Computed values

With PBEsol+D3(BJ), we obtain for B3Sb2As (Imm2) (+1.5% biaxial strain in the (001) plane) a calculated lowest direct bandgap of 1.134 eV.
Calculations on monoclinic C5Nb6 (uniaxially strained by +2.4% along [100], zero transverse strain) with PET-OMat-S (machine-learned potential) yield an E_strain of 8.678 meV/atom and a longitudinal stress in uniaxial tension (+) or compression (−) of 9.177 GPa.
With DFT-PBEsol, we obtain for BaSrZr2O6 (Amm2) (+3% shear strain between [010] and [001]) (remark: doubtful) a mh* (harmonic average over directions) of 1.488 m_e.
Calculations on monoclinic Ge2N4Si (Pm) with HSE06@PBE yield a calculated lowest direct bandgap of 4.726 eV.
With DFT-PBEsol, we obtain for orthorhombic nickel (Cmcm) a crystal density of 8.936 g/cm^3, a mean nearest-neighbour (NN) spacing of 2.367 Å, a unit-cell edge length a of 2.388 Å, a lattice constant b of 7.565 Å, a lattice parameter c of 2.415 Å and a min. NN distance for Ni of 2.367 Å. Measurements on Ni (cubic close-packed, Fm-3m) find a density of 8.902 g/cm³ (298 K).
With DFT-PBEsol, we obtain for hexagonal GeOS4V3 (P-6m2) an electronic density of states near the Fermi level (within about 0.2 eV) of 0.631 states/eV per atom, a spin polarization near the Fermi level of 72.98 % and a largest on-site spin moment of 1.855 Bohr magnetons.
Calculations on monoclinic HfNiSi4 (P2/c) with DFT-r2SCAN yield an electronic density of states near the Fermi level (within about 0.4 eV) of 0.282 states/eV per atom.
Calculations on orthorhombic AsGa4P2Sb (Amm2) (-3% uniaxial strain parallel to [100]) with optB88-vdW yield a calculated bandgap of 0.00 eV.
Calculations on 3C-silicon carbide (F-43m) (under biaxial strain of +1.5% in the (001) plane) with PBE0 yield a calculated bandgap of 2.72 eV. As measured, unstrained SiC (cubic 3C zincblende, F-43m) has a band gap of 2.4 eV.
With AM05, we obtain for tetragonal lead iron tantalate (P4/mmm) (remark: not the ground state) a net magnetization of 0.39 μ_B/atom.
With DFT-PBE, we obtain for tetragonal Ba2O6SnZr (P4/mmm) (under biaxial strain of +1.2% in the (001) plane) (remark: doubtful) a mh* (harmonic average over directions) of 1.371 m_e.
Calculations on monoclinic AlB4GaMn4 (C2/m) with DFT-PBEsol yield a net magnetization of 0.16 μ_B/atom.